Simulation summary

With HSE06, we obtain for Li2CaMgBrCl5 (P1, #1) (remark: doubtful: it includes the strain energy of another functional's geometry) an energy of mixing from Li2CaMgCl6 and Li2CaMgBr6 in the R3 structure of 0.466 meV/atom. With HSE06, we obtain for CaCo2SiGe (Fmm2, #42) a calculated band gap of 0.0 eV. Calculations on CsBiS2 (R3m, #160) with PBEsol yield a volume of 30 Å³ per atom. Calculations on FrCdCl3 (Pm-3m, #221) with r²SCAN+SOC yield a volume of 29 Å³ per atom. With PBEsol, we obtain for Ca2AgO6I (R3, #146) (remark: doubtful) a hole mass (harmonic mean over directions) of 4.052 m_e. Calculations on Ba2BiNbO6 (R-3, #148) ((0001) plane strained biaxially by -2%) with MS1 yield an energy relative to the unstrained cell of 9.199 meV/atom and a mean in-plane stress, positive in tension of -4.411 GPa. Calculations on AuZn5 (P-62m, #189) ((0001) plane strained biaxially by -1.5%, remaining dimensions unchanged) with MACE-MPA-0 (machine-learned potential) yield a lowest optical phonon at the zone centre (negative if imaginary) of 65.45 cm⁻¹. With MS-B86bl, we obtain for SrCdO2 (P4/mmm) a formation energy of -1.7 eV per atom. With optB88-vdW, we obtain for Sr2Pd3Ge (R-3m, #166) a density of states within about 0.2 eV of the Fermi level of 0.430 states/eV per atom. Calculations on FeNiPd7 (Fmm2, #42) with PBEsol+DMFT yield a largest lasting moment of a d shell in the paramagnet of 3.060 μB and a largest instantaneous moment of a d shell of 3.162 μB. With PBEsol+D3(BJ), we obtain for HgZn2SeTe2 (Imm2) (remark: doubtful: it includes the strain energy of another functional's geometry) a formation energy of -0.3 eV per atom. Calculations on ZnHfO3 (Amm2, #38) with PBEsol yield a calculated band gap of 2.5 eV. With revPBE0, we obtain for WMoO6 (R3m, #160) (under 2 GPa) a calculated band gap of 4.3 eV. With r2SCAN, we obtain for Cu2HgPbS4 (I-42m, #121) ((001) plane strained biaxially by +2%) a density of states within about 0.2 eV of the Fermi level of 0.246 states/eV per atom, an energy relative to the unstrained cell of 3.066 meV/atom and a mean in-plane stress, positive in tension of 1.097 GPa. With MACE-MPA-0 (machine-learned potential), we obtain for Ti2NbCu3 (P-6m2, #187) a lowest optical phonon at the zone centre (negative if imaginary) of 40.27 cm⁻¹. In experiments on RuAl (Pm-3m), the band gap is 0 eV (metallic, no gap). With PBEsol, we obtain for ruthenium aluminide (RuAl) (Pmmn, #59) a calculated band gap of 0.0 eV. With TM, we obtain for Ag2ZnBr4 (I-4, #82) (remark: doubtful: it relaxed to a cell whose proportions differ from the given one's by over 8%) a formation energy of -0.6 eV per atom. Calculations on In2SnTe (I-42d, #122) with r2SCAN yield a volume of 37 Å³ per atom. With PET-OMAD-S (machine-learned potential), we obtain for TiIrCu (Cmcm, #63) (under 2.5 GPa) a volume of 14 Å³ per atom. With DD-RSH-CAM, we obtain for YInSe3 (R3c, #161) a calculated band gap of 1.9 eV. Calculations on ScInN2 (C2/m, #12) with PBEsol (remark: doubtful) yield a hole mass (harmonic mean over directions) of 0.675 m_e. Calculations on Nb5Mo (P4/mmm) with PET-OMat-S (machine-learned potential) yield a volume of 18 Å³ per atom. With vdW-DF3-opt2, we obtain for AlMo5 (Cmmm, #65) a density of states within about 0.2 eV of the Fermi level of 0.805 states/eV per atom. With PBEsol, we obtain for Lu3AlC2F4 (Cm, #8) a formation energy of -2.2 eV per atom. Calculations on PbSi2Ge2 (Cm) with PBEsol yield a formation energy of 0.2 eV per atom. With M06-SX, we obtain for ZrTaMo2 (Fm-3m, #225) a volume of 18 Å³ per atom. Calculations on ScZr2PdCu2Al3 (Amm2) with r2SCAN yield a resistivity at 300 K of 45 μΩ cm. Calculations on ScTeSe (Cm, #8) with r2SCAN (remark: without LO-TO splitting) yield a highest zone-center phonon frequency of 246 cm⁻¹. Calculations on ScRhNi2 (P4/mmm) with PBEsol+SOC yield a net magnetic moment of 0.2 μB per atom. With HSE06, we obtain for HfTi3N4 (Pmm2, #25) (remark: doubtful: it includes the strain energy of another functional's geometry) a formation energy of -1.7 eV per atom. With r2SCAN, we obtain for yttrium sulfide fluoride (YSF) (Pnma, #62) ((001) plane strained biaxially by -3%) a lowest optical phonon at the zone centre (negative if imaginary) of 41.59 cm⁻¹, a mean electronic relative permittivity of 4.261 and a long-wavelength refractive index (mean over directions) of 2.064. Calculations on Co4PtAl5 (P4/mmm, #123) with r2SCAN yield a calculated band gap of 0.0 eV.